Task: estimate the optB88-vdW result for VCo3 (space group P6_3/mmc, #194).
Answer: local spin moment on V 0.00 μ_B and local spin moment on Co 0.00 μ_B

Q: What does r2SCAN meta-GGA give for ferruccite (sodium tetrafluoroborate)?
A: The atomisation energy per atom is 4.94 eV per atom.

Task: estimate the vdW-DF2 result for ferroelectric lithium niobate.
Answer: second-order elastic constant C33 210 GPa, second-order elastic constant C44 51.4 GPa and second-order elastic constant C66 62.1 GPa
When it is measured, the C33 is 242.4 GPa (single crystal, constant electric field), the C44 is 60 GPa (trigonal, 298 K) and the C66 is 75 GPa (single crystal, constant electric field).

Q: What does SCAN give for baryte (barium sulfate)?
A: The second-order elastic constant C33 is 124 GPa, the second-order elastic constant C44 is 12.2 GPa and the second-order elastic constant C66 is 24.7 GPa.

Task: estimate the r2SCAN+rVV10 result for ThO2 (space group Fm-3m).
Answer: atomisation energy per atom 8.27 eV per atom
Measurements on it find a cohesive energy of 8.022 eV per atom (heats of formation).

Task: estimate the r2SCAN, corrected for spin-orbit coupling result for B11 TiAu (space group P4/nmm, #129).
Answer: E_f -0.50 eV per atom

Q: What does r2SCAN, corrected for spin-orbit coupling give for SrSn2Se4 (space group Fdd2) (remark: it relaxed far from the starting structure)?
A: The calculated smallest valence-to-conduction band separation at the same k-point is 1.58 eV.

Q: What does PBE+U give for PbVO3Cl (space group Pnma, #62)?
A: The volume per atom is 17.5 Å^3/atom.

Task: estimate the r2SCANh result for TeI4 (space group I41/amd) (on the r2SCAN+rVV10 structure).
Answer: calculated bandgap energy 2.27 eV

Task: estimate the vdW-DF-cx result for spinel manganese ferrite (space group Fd-3m, #227).
Answer: local spin moment on Mn 2.98 μ_B and local spin moment on Fe 3.56 μ_B
When it is measured, the ordered moment is 4.6 μB (spinel, for Mn, 4.2 K, tetrahedral A site, neutron diffraction) and the ordered moment is 3.78 μB (spinel, for Fe, 300 K, octahedral B site, neutron diffraction).

Task: estimate the G₀W₀@r2SCAN+U with spin-orbit coupling result for rutile MnF2 (space group P42/mnm) (on the r2SCAN+U structure).
Answer: calculated bandgap energy 6.54 eV
Experimentally, it has a band gap of 9.0 eV (rutile).

Q: What does r2SCAN0 give for Na2ZnGe2S6 (space group Cc)?
A: The volume per atom is 23.2 Å^3/atom.
As measured, it has a volume of 22.68 Å³/atom (293 K, diffraction).